{"formula": "ZnCu2", "sg": "#139", "case": "in the MgCu2 lattice", "xc": "PW91", "remark": "doubtful", "average band velocity magnitude at EF [10⁵ m/s]": 11.28}
{"formula": "NaCl-type TlBr", "xc": "DFT (PBEsol)", "atomic volume [Å³ per atom]": 35.2, "expt.": "TlBr (Pm-3m): volume = 31.52 Å³/atom (diffraction)"}
{"formula": "ordered BaZr0.5Ti0.5O3", "sg": "#123", "xc": "DFT-LDA", "atomic volume [Å³ per atom]": 13.3}
{"formula": "NbV2W3", "sg": "#65", "xc": "DFT-LDA", "theoretical density [g/cm³]": 13.98, "mean NN distance [Å]": 2.608, "a [Å]": 3.102, "cell length b [Å]": 4.424, "unit-cell edge length c [Å]": 12.92, "Nb-site bond length averaged over the 14 nearest neighbours [Å]": 2.924}
{"formula": "fcc Au", "xc": "optB86b-vdW", "second-order elastic constant C44 [GPa]": 32.23, "isotropic Poisson ratio (VRH)": 0.435, "polycrystalline longitudinal sound velocity [km s⁻¹]": 3.168, "polycrystalline shear wave velocity [km s⁻¹]": 1.075, "Debye temperature (elastic) [K]": 140.2, "expt.": "C44 = 42 GPa (fcc), Poisson's ratio = 0.42 (fcc), longitudinal speed of sound = 3.25 km/s (polycrystal), transverse speed of sound = 1200 m/s (293 K, hard drawn), Debye temperature = 165 K (fcc, 0 K, calorimetric)"}
{"formula": "PdPtSi2", "sg": "#26", "xc": "DFT (PBEsol)", "remark": "doubtful: it includes the strain energy of another functional's geometry", "formation energy per atom [eV/atom]": -0.66}
{"formula": "Sn2CdO3", "sg": "#35", "case": "in the Sn2CuO3 lattice", "xc": "PBE+D3(BJ)", "mean NN distance [Å]": 2.190, "Cd-site bond length averaged over the 4 nearest neighbours [Å]": 2.256}
{"formula": "CoPd2Fe", "sg": "#123", "xc": "DFT (PBE)", "atomic volume [Å³ per atom]": 13.6}
{"formula": "HfTi2NbN4", "sg": "P4mm", "case": "+1.5% biaxial strain in the (100) plane", "xc": "LAK", "N(E) within ~0.2 eV of EF [states/eV per atom]": 0.394}
{"formula": "CrVS2Se2", "sg": "#156", "xc": "DFT-LDA", "calculated band gap [eV]": 0.00}
{"formula": "MgSiO3", "sg": "R3c", "xc": "r2SCAN+rVV10", "CBM effective mass [m₀]": 0.43}
{"formula": "PtSe2", "case": "two-dimensional (2D) nanosheet", "xc": "HSE06@PBE", "calculated band gap [eV]": 1.84}
{"formula": "defect chalcopyrite ZnGa2S4", "xc": "PBE+D4", "calculated band gap [eV]": 2.34}
{"formula": "CoPt2Ni", "sg": "Pmmm", "xc": "DFT (PBEsol)", "calculated band gap [eV]": 0.00}
{"formula": "KBiVO4", "sg": "#148", "xc": "PBE+U", "max. atomic spin moment ms [μ_B]": 1.030}
{"formula": "HfN", "sg": "P63/mmc", "xc": "DFT (PBEsol)", "a [Å]": 3.131, "unit-cell edge length c [Å]": 5.399, "theoretical density [g/cm³]": 13.95, "mean NN distance [Å]": 2.256, "shortest interatomic distance involving Hf [Å]": 2.256, "expt.": "HfN (cubic, Fm-3m): density = 13.84 g/cm³ (theoretical)"}